First-principles data

BaP in P-6m2, hexagonal | OFR2 | volume 33 Å³ per atom
PtSb2 in Fm-3m, cubic | optB86b-vdW | volume 24 Å³ per atom [experiment: PtSb2 (Pa-3): volume = 22.28 Å³/atom (diffraction)]
Br2I2InPbTl in Cm, monoclinic | r2SCAN | volume 39 Å³ per atom
BeCdSe2 in P-4m2, tetragonal, (001) in-plane biaxial strain of -0.5% | PET-MAD-S 1.6+D3(BJ) (machine-learned potential) | volume 22 Å³ per atom
CrCu2GaO4 in C2/m, monoclinic | r2SCAN | volume 11 Å³ per atom
Co2HfSi2 in I4/mmm, tetragonal | r2SCAN+SOC | volume 13 Å³ per atom
InAl4P2Sb3 in Cm | HSE06 | volume 26 Å³ per atom
SrOs2O6 in P-31m, +0.5% biaxial strain in the (0001) plane | HSE06 | volume 14 Å³ per atom
Ba2SrMn2O8 in R-3m, -1.5% biaxial strain in the (0001) plane | PBEsol | volume 14 Å³ per atom
Ge2SiSn in P3m1, trigonal, at a pressure of 6 GPa | GFN1-xTB (tight binding) | volume 24 Å³ per atom
AlCaSiZn2 in Imm2, orthorhombic | r2SCAN+rVV10 | volume 18 Å³ per atom
T′-CuLa2O4 in I4/mmm, tetragonal | PET-MAD-S 1.6 (machine-learned potential) | volume 14 Å³ per atom [experiment: CuLa2O4 (Cmce): volume = 13.63 Å³/atom (diffraction)]
Ca6Se8Zr in Fm-3m, cubic, at a pressure of 4 GPa | PET-OMat-S+D3(BJ) (machine-learned potential) | volume 24 Å³ per atom
In2MgS3Se in P1, triclinic | PBEsol | volume 26 Å³ per atom
Cu2Sn3 in P-3m1, trigonal | PET-OMAD-S (machine-learned potential) | volume 21 Å³ per atom
Cu2HgS4Sn in I-42m, tetragonal, under uniaxial strain of -0.8% in the [100] direction | PBEsol | volume 21 Å³ per atom
TiRh3 in Pm-3m | PET-OMAD-S (machine-learned potential) | volume 14 Å³ per atom [experiment: volume = 13.96 Å³/atom (diffraction)]
Al2B6Mg in R-3m, rhombohedral | PET-OMAD-S (machine-learned potential) | volume 9 Å³ per atom
Y2ZrZn in P4mm | vdW-DF3-opt2 | volume 24 Å³ per atom
Cu3Pd in Pmm2, orthorhombic | PBEsol | volume 12 Å³ per atom [experiment: Cu3Pd (P4/mmm): volume = 12.50 Å³/atom (diffraction)]
La3FeSb in P4mm | OFR2 | volume 28 Å³ per atom
Au2ZnSiTe4 in I-4 | B1WC | volume 28 Å³ per atom
Ti4C3N in P4/mmm | MS0 | volume 10 Å³ per atom
AuCuSi2Y in I-4m2, tetragonal | r2SCAN-L | volume 17 Å³ per atom
AuGaTe2 in I-42d, tetragonal, under uniaxial strain of +3.6% in the [110] direction | LDA | volume 29 Å³ per atom
Cl8HfTh in I-4m2, tetragonal | r2SCAN | volume 25 Å³ per atom
HfSSe in Pmn21 | rev-vdW-DF2 | volume 24 Å³ per atom
AsCoO4 in C2/m, monoclinic | rVV10 | volume 11 Å³ per atom
C3GeSi2 in Cm, monoclinic | r2SCAN | volume 11 Å³ per atom
AgGaSn2 in P4/mmm, tetragonal | PBEsol | volume 22 Å³ per atom
BeTe2Zn in R3m, rhombohedral, (0001) in-plane biaxial strain of -1.2% | PBEsol+D3(BJ) | volume 24 Å³ per atom
IrPrPt in Imma, orthorhombic | PBEsol | volume 18 Å³ per atom